Calculated properties

When rutile HfO2 is calculated with PET-MAD-S 1.6 (machine-learned potential), the atomic volume is 12.5 Å³ per atom. In experiments on HfO2 (P21/c), the volume is 11.53 Å³/atom (diffraction). We ran HSE06 hybrid DFT on LaYO3 in P3m1 (P = 7.5 GPa) and found that its theoretical minimum vertical band gap is 5.908 eV. We ran DFT (PBEsol) on ordered Hf0.5Zr0.5O2 in P21/m and found that its enthalpy of formation is -3.59 eV per atom. We ran DFT-LDA on YScIn2N4 in C2 (remark: doubtful: it includes the strain energy of another functional's geometry) and found that its enthalpy of formation is -1.09 eV per atom. We ran DFT (PBEsol) on Hf5Zr2C7 in I4/mmm (-3% biaxial strain in the (001) plane) and found that its strain along the (001) plane normal is 1.237 %. When Cd3S2Se in P3m1 is calculated with PET-MAD-S 1.6+D3(BJ) (machine-learned potential), the atomic volume is 26.0 Å³ per atom. When ordered W0.5Mo0.5N in Pmm2 is calculated with r²SCAN+rVV10, the electronic density of states near the Fermi level (within about 0.2 eV) is 0.505 states/eV per atom. We ran PBE0@PBE on ordered Ge0.25Si0.75O2 in P3 ((0001) in-plane biaxial strain of -1.5%) and found that its theoretical minimum vertical band gap is 7.608 eV. We ran PET-OMat-S (machine-learned potential) on RhNiCuAl3 in Amm2 and found that its enthalpy of formation is -0.65 eV per atom. When BaCo2CN in Fmmm ((001) in-plane biaxial strain of -1.5%) is calculated with DFT-LDA, the theoretical band gap is 0.00 eV. When Tl2Pb2CuO6 in I4/mmm is calculated with SevenNet-l3i5 (machine-learned potential) (remark: without LO-TO splitting), the top zone-centre optical mode is 611 cm⁻¹. When epsilon-FeSi-type NiSi is calculated with DFT (PBE), the electronic density of states near the Fermi level (within about 0.2 eV) is 0.336 states/eV per atom.